How well do first-principles methods describe C4H14I6N2Pb (P21/c)?

Volume: calculated: r²SCAN+rVV10 17.4 Å³/atom | lab: 17.43 Å³/atom (173 K, diffraction); 17.88 Å³/atom (293 K, diffraction)